| Crystal | Symmetry | System | Method | Remark | Result | measured |
|---|---|---|---|---|---|---|
| V6PdPtSi4 | Pm, #6 | - | HSE | - | density of states within about 0.4 eV of the Fermi level 0.426 states/eV per atom | - |
| Al6Sr | P4/mmm, #123 | lattice parameters set to SrGa6 values | GGA-PBEsol | - | density of states within about 0.2 eV of the Fermi level 0.344 states/eV per atom | - |
| AgNi2IrO6 | R3, #146 | - | SevenNet-0 (machine-learned potential) | without LO-TO splitting | highest zone-center phonon frequency 578 cm-1 | - |
| C24H16S2 | P2_1/c, #14 | external pressure of 2 GPa | rVV10 | - | volume 8.7 Å³/atom | C24H16S2 (P21/c) at ambient pressure: volume 10.14 Å³/atom (293 K, diffraction) |
| Hf4Si2CN | P-3m1, #164 | - | r²SCAN | - | bulk modulus 180 GPa | - |
| Pb4MgSSe4 | I4/m, #87 | under biaxial strain of -0.5% in the (001) plane | HSE | - | strain normal to the (001) plane 0.119 % | - |
| SrNaSbCl6 | P312, #149 | - | GGA-PBEsol | - | volume 29.1 Å³/atom | - |
| PtCo2Fe5 | R3m, #160 | - | MACE-MPA-0 (machine-learned potential) | - | volume 12.4 Å³/atom | - |
| Hg2Cd4S3Se3 | P3m1 | +1.6% biaxial strain in the (0001) plane, other dimensions held | HSE | - | calculated smallest direct gap 0.925 eV; energy relative to the unstrained cell 4.773 meV/atom; mean in-plane stress, positive in tension 1.874 GPa | - |
| AgScTe2 | P3m1, #156 | - | MACE-MPA-0 (machine-learned potential) | - | volume 29.8 Å³/atom | - |
| Zn3MgO4 | Pm, #6 | [001] axis strained uniaxially by +0.75% | GGA-PBEsol | without LO-TO splitting | highest zone-center phonon frequency 543 cm-1 | - |
| Ca3SiO | Pnma | +1% biaxial strain in the (010) plane, other dimensions held | r²SCAN | - | calculated smallest direct gap 0.344 eV | unstrained Ca3SiO (Pnma): band gap 0.87 eV (powder, diffuse reflectance) |